Computed values

When ZrVCu2Sn4 (space group P4mm) is calculated with r²SCAN, the bulk modulus B is 105 GPa.

When Li2ReSe3 (space group R-3c) is calculated with MACE-MPA-0 (machine-learned potential), the bulk modulus B is 59 GPa.

When Nb2TaMo (space group Fm-3m) is calculated with SevenNet-l3i5 (machine-learned potential), the bulk modulus B is 205 GPa.

When cubic Cu3MoSe4 (space group P-43m, No. 215) is calculated with LDA, the bulk modulus B is 41 GPa.

When orthorhombic Al2Ga3Hf3 (space group Pmmm, No. 47) is calculated with GGA-PBEsol, the bulk modulus B is 113 GPa.

When orthorhombic Au3Ni3Mn2 (space group Pmmm, No. 47) is calculated with r²SCAN, the bulk modulus B is 165 GPa.

When SrLiP (space group P63/mmc) is calculated with WC, the bulk modulus B is 48 GPa.

We ran PET-MAD-S 1.6 (machine-learned potential) on monoclinic CdSn2MgTe4 (space group P2/m, No. 10) and found that its bulk modulus B is 42 GPa.

When rock-salt ZrS (space group Fm-3m, No. 225) is calculated with GGA-PBEsol, the bulk modulus B is 149 GPa.

We ran r²SCAN on monoclinic CaSF (space group C2/m, No. 12) and found that its bulk modulus B is 53 GPa.

When Be2GeSiAs4 (space group I-4) is calculated with PET-OMat-S (machine-learned potential), the bulk modulus B is 72 GPa.

When tetragonal V3Cr (space group P4/nmm, No. 129) is calculated with r²SCAN, the bulk modulus B is 212 GPa.

We ran r²SCAN on orthorhombic InNiRhMn (space group Pmmm, No. 47) and found that its bulk modulus B is 157 GPa.

We ran SevenNet-l3i5 (machine-learned potential) on hexagonal InP (space group P6_3/mmc, No. 194) and found that its bulk modulus B is 68 GPa. As measured, InP (F-43m) has a bulk modulus of 71 GPa (from measured elastic constants).

When orthorhombic SnPdAgAu (space group Ama2, No. 40) is calculated with PET-OMAD-S (machine-learned potential), the bulk modulus B is 124 GPa.

We ran r²SCAN on monoclinic Ta3Hf2V3C8 (space group P2/m, No. 10) and found that its bulk modulus B is 300 GPa.